Calculated properties

α-quartz-type FePO4 [P3121], -1.5% biaxial strain in the (11-20) plane; PBE0 (remark: not the ground state); calculated energy gap 4.8 eV
Sc2O3 [C2/m]; GGA-PBEsol; cell volume per atom 12 Å3/atom; vs measured: Sc2O3 (Ia-3): volume = 11.89 Å³/atom (296 K, diffraction)
NbSSe, ultrathin sheet, with the lattice vectors of MoSSe; GGA-PBEsol (remark: doubtful); vacuum work function 5.8 eV
W2Rh3Co3 [Amm2], +1% uniaxial strain along [001]; GGA-PBEsol; net magnetic moment μ 0.2 Bohr magnetons per atom
tin disulfide, ultrathin sheet, isotropic in-plane strain of +1.5%; PET-MAD-S 1.6 (machine-learned potential) (remark: without LO-TO splitting); top zone-centre optical mode 358 1/cm
ZrSi2O6 [C222], at 12 GPa; GGA-PBE (remark: doubtful); cell volume per atom 14 Å3/atom
Cs3Cu8Se6 [C2/m, monoclinic], ε_biax = +1% in the (001) plane; GGA-PBEsol (remark: doubtful); density of states within about 0.4 eV of the Fermi energy 0.236 states/eV per atom
TaMoIn6 [P4/mmm], +0.5% biaxial strain in the (100) plane; SevenNet-l3i5 (machine-learned potential); total energy per atom referenced to zero strain 0.120 meV per atom; average in-plane stress (tensile positive) 0.178 GPa
beta-mercury sulfide; PBE0; calculated energy gap 0.5 eV; vs measured: HgS (F-43m): optical gap = 0.54 eV (film, absorption edge from transmission and reflection)
Pt3Ni3GeSi2 [I-4m2, tetragonal], ε_biax = +1.5% in the (001) plane; GGA-PBEsol; cell volume per atom 14 Å3/atom
GeWS2Te2 [P3m1]; GGA-PBE (remark: doubtful: it includes the strain energy of another functional's geometry); E_form -0.1 eV atom⁻¹
TiV2NbSe8 [Cmm2, orthorhombic]; BLYP; net magnetic moment μ 0.2 Bohr magnetons per atom
CdSe5 [Pmn21, orthorhombic]; PBE+D3(BJ); m_e* 0.71 mₑ
CdI2, sheet; GGA-PBEsol; calculated energy gap 2.5 eV
Mo2SbS2 [P21/m, monoclinic]; RPBE; calculated energy gap 0.0 eV
rock-salt gallium nitride [Fm-3m, cubic]; r²SCAN (remark: doubtful; without LO-TO splitting); top zone-centre optical mode 297 1/cm; vs measured: GaN (F-43m): highest zone-centre phonon = 552 cm⁻¹
GaAlNSb [P-6m2, hexagonal]; revTPSS; cell volume per atom 20 Å3/atom
Au2CuSn3 [R-3c, rhombohedral], pressurized to 4.5 GPa; GGA-PBEsol; cell parameter a 7.317 Å; c lattice constant 15.78 Å; D_calc 11.08 g/cc; mean nearest-neighbour (NN) spacing 2.650 Å; minimum first-shell distance around Cu 2.570 Å; distance from Cu to its farthest first-shell neighbor 2.757 Å
TiSn3Se8 [P-3m1, trigonal], +2% axial strain in the [1-100] direction; MACE-MPA-0+D3(BJ) (machine-learned potential); total energy per atom referenced to zero strain 2.585 meV per atom; stress along the uniaxial loading direction (positive for tension) 1.663 GPa
Zr2SnTiO8 [I-42m, tetragonal]; r²SCAN; cell volume per atom 11 Å3/atom
TiNbCAs [R3m, rhombohedral]; PET-OMat-S (machine-learned potential); bulk elastic modulus 176 GPa
Cs2AuSbI6 [P4/mmm, tetragonal]; r²SCAN; cell parameter a 5.914 Å; c lattice constant 12.42 Å; D_calc 5.146 g/cc; mean nearest-neighbour (NN) spacing 3.187 Å
BaTi2O5 [C2]; GGA-PBEsol; m_e* 1.00 mₑ
Ta2TiVC4 [Pmmm, orthorhombic], ε_biax = -0.8% in the (010) plane; GGA-PBE; density of states within about 0.2 eV of the Fermi energy 0.372 states/eV per atom
ordered ZnSe0.5Te0.5 [P3m1, trigonal], pressurized to 8 GPa; MACE-MPA-0 (machine-learned potential); cell volume per atom 24 Å3/atom
ordered Hf0.5Zr0.5N [P4/mmm, tetragonal], ε_biax = +2% in the (100) plane; vdW-DF-C09; density of states within about 0.2 eV of the Fermi energy 0.300 states/eV per atom; ⟨v_F⟩ 10.32 10⁵ m/s
SiSSe [P3m1, trigonal], +2.25% [1-100]/[0001] shear strain; r2SCAN+D3(BJ)-ATM; static k value 12
TiNbCrN3 [P-3m1], P-3m1 order with 0% unlike pairs; GGA-PBEsol; D_calc 6.880 g/cc; mean nearest-neighbour (NN) spacing 2.086 Å; cell parameter a 3.007 Å; c lattice constant 14.47 Å
RbLaS2 [R-3m], -0.8% uniaxial strain along [0001]; PBE+D3(BJ); calculated minimum direct band gap 2.693 eV
α-Sn [Fd-3m]; GGA-PBE; bulk elastic modulus 37 GPa; vs measured: bulk modulus = 43 GPa (diamond cubic (alpha))
ordered Hf0.5Zr0.5Se2 [I41/a, tetragonal]; PET-OMAD-S (machine-learned potential); ΔE relative to P-4m2 -18.74 meV per atom
magnesium germanium nitride [P-6m2, hexagonal]; GGA-PBE (remark: doubtful); density of states within about 0.2 eV of the Fermi energy 0.068 states/eV per atom